MoNbN2 (space group P4/mmm), on the lattice of ZrNbN2
functional: LDA (VWN)
magnetization M: 0.00 μB per atom

AlInScN3 (space group I4mm, #107)
functional: PBE
remark: doubtful: it includes the strain energy of another functional's geometry
enthalpy of formation: -0.98 eV/atom

t-ZrO2, (001) biaxial strain, ε = -2%
functional: GW (G0W0 from PBE)
computed energy band gap: 5.67 eV
experiment: unstrained ZrO2 (tetragonal, P42/nmc): band gap 5.8 eV

MgCdZn2O4 (space group P3m1), -1.5% biaxial strain in the (0001) plane
functional: LDA
computed Eg^dir: 0.273 eV

Zr2LaKO6 (space group P4/mmm, #123)
functional: PBEsol
electron band mass: 0.56 mₑ

Pt3NaB (space group P6/mmm, #191)
functional: PBEsol
mean density of states in a window of roughly ±0.2 eV centred on EF: 0.301 states/eV per atom

MnS (space group P63/mmc, #194), under 2.5 GPa pressure
functional: PBE
remark: doubtful
mean density of states in a window of roughly ±0.2 eV centred on EF: 0.381 states/eV per atom

trigonal kalsilite (AlKSiO4)
functional: rSCAN
mean atomic volume: 14.3 Å3/atom
experiment: volume 14.32 Å³/atom (diffraction)